Calculated properties

r²SCAN+D3(BJ)-ATM run on Ag2Cs2HgSe4Zn [C222, #21] finished: formation energy = -0.74 eV atom⁻¹
r2SCAN meta-GGA run on NaBi2TaO6 (sodium bismuth tantalum oxide) [R3, #146] finished: formation energy = -2.04 eV atom⁻¹
r2SCAN meta-GGA run on Au2GeSb [R3m, #160] finished: formation energy = 0.10 eV atom⁻¹
HSE06 hybrid DFT run on BNb2Sb [P63/mmc, #194] finished: formation energy = -0.60 eV atom⁻¹
vdW-DF3-opt1 run on Nb-Sn compound Nb5Sn [Cmmm, #65] (remark: doubtful: it includes the strain energy of another functional's geometry) finished: formation energy = -0.09 eV atom⁻¹
PET-MAD-S 1.6 (machine-learned potential) run on BrCsI2 [R-3m, #166] finished: formation energy = -1.08 eV atom⁻¹
HSE06 hybrid DFT run on As3Mg2PPb2 [C2, #5] finished: formation energy = -0.22 eV atom⁻¹
HSE06 hybrid DFT run on Ge4Pb3Sn5 [Cm, #8] finished: formation energy = 0.17 eV atom⁻¹
PET-MAD-S 1.6 (machine-learned potential) run on CsLi2ScBr6 (cesium lithium scandium bromide) [R-3, #148] finished: formation energy = -2.03 eV atom⁻¹
DFT (PBEsol) run on Se6TeZn7 [Imm2, #44] finished: formation energy = -0.62 eV atom⁻¹
rVV10 run on Mo3S2Se6V [P3m1, #156] finished: formation energy = -0.69 eV atom⁻¹
MACE-MPA-0 (machine-learned potential) run on ZrNi2Sb (zirconium nickel antimonide) [P63/mmc, #194] finished: formation energy = -0.55 eV atom⁻¹
DFT (PBEsol) run on Hf2RhPt3 [P4mm] finished: formation energy = -0.87 eV atom⁻¹
DFT (PBEsol) run on Ru-Pd-Al compound RuPd3Al4 [Im-3m, #229] finished: formation energy = -0.86 eV atom⁻¹
TPSS run on InAlO3 (indium aluminum oxide) [P21/m, #11] (remark: doubtful: it includes the strain energy of another functional's geometry) finished: formation energy = -2.33 eV atom⁻¹
r2SCAN meta-GGA run on Zr-Cr-Au compound ZrCrAu8 [P4/m, #83] finished: formation energy = -0.26 eV atom⁻¹
DFT-LDA run on BaAl2O4 (barium monoaluminate) [P6322, #182] finished: formation energy = -3.42 eV atom⁻¹ [measured: BaAl2O4 (P63): formation enthalpy = -2324 kJ/mol (298 K, Kubaschewski's thermochemical tables)]
AM05 run on Au2B (gold boride) [Pnnm, #58] (remark: doubtful: it includes the strain energy of another functional's geometry) finished: formation energy = 0.49 eV atom⁻¹
DFT-LDA run on Sn4SSeTe2 [Pmm2] finished: formation energy = -0.36 eV atom⁻¹
BEEF-vdW run on NaAgZnS2 (sodium silver zinc sulfide) [P3m1, #156] finished: formation energy = -0.64 eV atom⁻¹
PET-OMat-S (machine-learned potential) run on SrLa2InN (strontium lanthanum indium nitride) [P4/mmm, #123] finished: formation energy = -0.80 eV atom⁻¹
DFT-LDA run on V-Zn compound V3Zn [P4/mmm, #123] finished: formation energy = -0.01 eV atom⁻¹
DFT-LDA run on CaCd3O4 (calcium cadmium oxide) [Pmmm, #47] (remark: doubtful: it includes the strain energy of another functional's geometry) finished: formation energy = -1.70 eV atom⁻¹
HSE06 hybrid DFT run on Ta-Cr-Co compound Ta2CrCo3 [R-3m, #166] finished: formation energy = 0.37 eV atom⁻¹
PET-MAD-S 1.6 (machine-learned potential) run on PbCd3SeTe3 [Pmm2] finished: formation energy = -0.54 eV atom⁻¹
DFT (PBEsol) run on AsCl6K2Tl [R3, #146] finished: formation energy = -1.31 eV atom⁻¹
DFT-LDA run on Br2ClCs4F4I [Amm2, #38] finished: formation energy = -2.24 eV atom⁻¹
OFR2 run on Ca-Ir-Ga-Al compound CaIrGaAl [R3m, #160] (remark: doubtful: it includes the strain energy of another functional's geometry) finished: formation energy = -0.63 eV atom⁻¹
DFT-LDA run on Ti-Pt-Al compound TiPtAl2 [P4/mmm, #123] finished: formation energy = -0.73 eV atom⁻¹
vdW-DF2 run on SSc2SeTe [P21/m, #11] finished: formation energy = -1.65 eV atom⁻¹
r²SCAN+D3(BJ) run on Ba2O7Sb2 [Imma, #74] finished: formation energy = -2.30 eV atom⁻¹
rev-vdW-DF2 run on Ca4Se5Sr2Te [C2, #5] (remark: doubtful: it includes the strain energy of another functional's geometry) finished: formation energy = -2.04 eV atom⁻¹